First-principles data

* Ba2Au4Zn3Ga (space group P-4m2): r2SCAN meta-GGA cell parameter a 4.742 Å, c-axis lattice parameter 10.11 Å, ρ_calc 9.699 g/cm^3, average nearest-neighbor distance 2.808 Å
* In3Al3P4As2 (space group P3m1, no. 156), +2% biaxial strain in the (0001) plane: HSE06 hybrid DFT cell parameter a 4.144 Å, c-axis lattice parameter 19.79 Å, ρ_calc 3.945 g/cm^3, average nearest-neighbor distance 2.476 Å, minimum first-shell distance around As 2.447 Å, maximum distance from As to its first-shell neighbors 2.587 Å
* Ti4O5 (space group I4/m, no. 87): r2SCAN meta-GGA cell parameter a 6.612 Å, c-axis lattice parameter 4.152 Å, ρ_calc 4.967 g/cm^3, average nearest-neighbor distance 2.039 Å [experiment: a = 6.594 Å (ordered tetragonal superstructure, long annealed at 700 and 400 C)]
* Sn2Ge2SeTe3 (space group Cm, no. 8): r2SCAN meta-GGA cell parameter a 15.10 Å, b 4.278 Å, c-axis lattice parameter 7.408 Å, ρ_calc 5.923 g/cm^3, average nearest-neighbor distance 2.790 Å, β (conventional cell) 98.31 °
* C10H8N2 (space group P21/c, no. 14): HSE06+D3 cell parameter a 3.974 Å, b 9.212 Å, c-axis lattice parameter 11.50 Å, ρ_calc 1.232 g/cm^3, average nearest-neighbor distance 1.163 Å, β (conventional cell) 89.73 ° [experiment: a = 3.975, b = 9.263, c = 11.591 Å (100 K, diffraction, on the paper's own axes)]
* RhNiCuIn2 (space group P3m1), at 3 GPa: DFT (PBEsol) cell parameter a 4.236 Å, c-axis lattice parameter 5.153 Å, ρ_calc 9.430 g/cm^3, average nearest-neighbor distance 2.512 Å, mean radius of the first coordination shell around the indium site 2.690 Å
* TaMoC2 (space group P-6m2): r2SCAN meta-GGA cell parameter a 2.976 Å, c-axis lattice parameter 5.700 Å, ρ_calc 11.43 g/cm^3, average nearest-neighbor distance 2.215 Å, minimum first-shell distance around Ta 2.269 Å, maximum distance from Ta to its first-shell neighbors 2.269 Å
* ordered GaSe0.625S0.375 (space group P3m1, no. 156), at 2 GPa: HSE06+D3 cell parameter a 3.655 Å, c-axis lattice parameter 30.87 Å, ρ_calc 4.875 g/cm^3, average nearest-neighbor distance 2.392 Å, minimum first-shell distance around Ga 2.342 Å, maximum distance from Ga to its first-shell neighbors 2.437 Å
* HfTaV2Ge2 (space group P4mm): r2SCAN meta-GGA cell parameter a 3.628 Å, c-axis lattice parameter 7.173 Å, ρ_calc 10.67 g/cm^3, average nearest-neighbor distance 2.606 Å
* SnIn2GeP4 (space group Fmm2), +1.5% biaxial strain in the (001) plane: r2SCAN meta-GGA cell parameter a 8.081 Å, b 9.534 Å, c-axis lattice parameter 10.06 Å, ρ_calc 4.670 g/cm^3, average nearest-neighbor distance 2.448 Å, minimum first-shell distance around Ge 2.348 Å
* ordered In0.5Ga0.5P (space group P3m1, no. 156): r2SCAN meta-GGA cell parameter a 4.000 Å, c-axis lattice parameter 6.620 Å, ρ_calc 4.461 g/cm^3, average nearest-neighbor distance 2.413 Å
* 2H-NbS2 (space group P63/mmc), +1.5% biaxial strain in the (0001) plane: r2SCAN+D3(BJ) cell parameter a 3.381 Å, c-axis lattice parameter 11.85 Å, ρ_calc 4.448 g/cm^3, average nearest-neighbor distance 2.482 Å, minimum first-shell distance around S 2.482 Å, maximum distance from S to its first-shell neighbors 2.482 Å [experiment: unstrained NbS2 (2H, P63/mmc): a = 3.31, c = 11.89 Å (diffraction); unstrained NbS2 (hexagonal, P63/mmc): density 4.41 g/cm³]
* Hf4Zn2In5 (space group P2/m): r2SCAN meta-GGA cell parameter a 7.481 Å, b 3.160 Å, c-axis lattice parameter 9.506 Å, ρ_calc 10.52 g/cm^3, average nearest-neighbor distance 2.795 Å, β (conventional cell) 94.78 °
* VPt4Se8Te2 (space group P3m1, no. 156): rVV10 cell parameter a 3.837 Å, c-axis lattice parameter 26.87 Å, ρ_calc 8.328 g/cm^3, average nearest-neighbor distance 2.597 Å
* copper germanium sulfide (space group Imm2, no. 44), +1% biaxial strain in the (001) plane: r2SCAN meta-GGA cell parameter a 3.784 Å, b 11.21 Å, c-axis lattice parameter 5.212 Å, ρ_calc 4.444 g/cm^3, average nearest-neighbor distance 2.252 Å, minimum first-shell distance around Cu 2.276 Å [experiment: unstrained Cu2GeS3 (β, cubic, F-43m): density 4.45 g/cm³ (experimental)]
* Cs6BiSbTe6 (space group R3m, no. 160): r2SCAN meta-GGA cell parameter a 12.32 Å, c-axis lattice parameter 15.72 Å, ρ_calc 4.567 g/cm^3, average nearest-neighbor distance 3.257 Å
* LiSb3O4Br2 (space group Amm2), +2% biaxial strain in the (100) plane: HSE06 hybrid DFT cell parameter a 5.310 Å, b 5.443 Å, c-axis lattice parameter 12.63 Å, ρ_calc 5.423 g/cm^3, average nearest-neighbor distance 2.350 Å, minimum first-shell distance around Br 3.222 Å
* Mn4Fe2GeSi (space group P-4m2, no. 115): DFT (PBEsol) (remark: doubtful) cell parameter a 3.946 Å, c-axis lattice parameter 5.592 Å, ρ_calc 8.243 g/cm^3, average nearest-neighbor distance 2.410 Å, minimum first-shell distance around Mn 2.403 Å, maximum distance from Mn to its first-shell neighbors 2.847 Å
* Ga2Al5P7 (space group R3m, no. 160), -2% uniaxial strain along [11-20]: HSE06 hybrid DFT cell parameter a 3.865 Å, c-axis lattice parameter 66.51 Å, ρ_calc 2.883 g/cm^3, average nearest-neighbor distance 2.352 Å, minimum first-shell distance around P 2.351 Å, maximum distance from P to its first-shell neighbors 2.369 Å
* MgAuP (space group P63/mmc, no. 194), at 8 GPa: r2SCAN meta-GGA cell parameter a 4.111 Å, c-axis lattice parameter 6.840 Å, ρ_calc 8.370 g/cm^3, average nearest-neighbor distance 2.557 Å, minimum first-shell distance around Au 2.373 Å, maximum distance from Au to its first-shell neighbors 2.373 Å
* AgPtB (space group P-3m1), -2% uniaxial strain along [11-20]: r2SCAN meta-GGA cell parameter a 2.979 Å, c-axis lattice parameter 21.38 Å, ρ_calc 12.90 g/cm^3, average nearest-neighbor distance 2.226 Å, minimum first-shell distance around Pt 2.149 Å, maximum distance from Pt to its first-shell neighbors 2.206 Å
* Mg2ZnAs2 (space group Ibam): r2SCAN meta-GGA cell parameter a 6.478 Å, b 10.99 Å, c-axis lattice parameter 5.531 Å, ρ_calc 4.451 g/cm^3, average nearest-neighbor distance 2.589 Å, minimum first-shell distance around As 2.534 Å
* Ba2AuN (space group Cmcm), +1% biaxial strain in the (001) plane: r2SCAN meta-GGA cell parameter a 3.913 Å, b 20.19 Å, c-axis lattice parameter 5.608 Å, ρ_calc 7.282 g/cm^3, average nearest-neighbor distance 2.865 Å, minimum first-shell distance around N 2.725 Å
* SrCr4Se8 (space group R-3m, no. 166), no spin: r2SCAN meta-GGA cell parameter a 6.741 Å, c-axis lattice parameter 23.04 Å, ρ_calc 5.095 g/cm^3, average nearest-neighbor distance 2.486 Å
* In7GaSe4S4 (space group P3m1, no. 156), -1.5% uniaxial strain along [0001]: HSE06+D3 cell parameter a 3.915 Å, c-axis lattice parameter 33.23 Å, ρ_calc 4.959 g/cm^3, average nearest-neighbor distance 2.557 Å, minimum first-shell distance around In 2.523 Å, maximum distance from In to its first-shell neighbors 2.790 Å
* AlMn (space group P4/mmm, no. 123): DFT (PBEsol) (remark: not the ground state) cell parameter a 2.790 Å, c-axis lattice parameter 3.193 Å, ρ_calc 5.473 g/cm^3, average nearest-neighbor distance 2.538 Å, minimum first-shell distance around Al 2.538 Å, maximum distance from Al to its first-shell neighbors 2.790 Å [experiment: a = 2.773, c = 3.608 Å (powder, synchrotron X-ray diffraction); AlMn (τ (L1_0), P4/mmm): density 5.2 g/cm³]
* Co3Ni2Cu2 (space group R3m, no. 160), at 9 GPa: r2SCAN meta-GGA cell parameter a 2.443 Å, c-axis lattice parameter 42.45 Å, ρ_calc 9.565 g/cm^3, average nearest-neighbor distance 2.427 Å, minimum first-shell distance around Cu 2.443 Å, maximum distance from Cu to its first-shell neighbors 2.515 Å
* Al4NP2Sb (space group Pm, no. 6), Pm order with 46% unlike pairs: r2SCAN meta-GGA cell parameter a 6.573 Å, b 3.720 Å, c-axis lattice parameter 6.679 Å, ρ_calc 3.297 g/cm^3, average nearest-neighbor distance 2.178 Å
* Rh2Co3 (space group Fmmm), at 10 GPa: DFT (PBEsol) cell parameter a 2.624 Å, b 4.281 Å, c-axis lattice parameter 20.77 Å, ρ_calc 10.89 g/cm^3, average nearest-neighbor distance 2.396 Å, minimum first-shell distance around Co 2.334 Å
* AlIn5Sb6 (space group P31m, no. 157): r2SCAN meta-GGA cell parameter a 7.926 Å, c-axis lattice parameter 7.536 Å, ρ_calc 5.393 g/cm^3, average nearest-neighbor distance 2.768 Å
* SnBi3O7 (space group C2221, no. 20): r2SCAN meta-GGA cell parameter a 7.820 Å, b 10.75 Å, c-axis lattice parameter 7.673 Å, ρ_calc 8.834 g/cm^3, average nearest-neighbor distance 2.164 Å
* Ti2MnIr2NiAl2 (space group P-4m2, no. 115): DFT (PBEsol) cell parameter a 4.195 Å, c-axis lattice parameter 6.003 Å, ρ_calc 10.18 g/cm^3, average nearest-neighbor distance 2.565 Å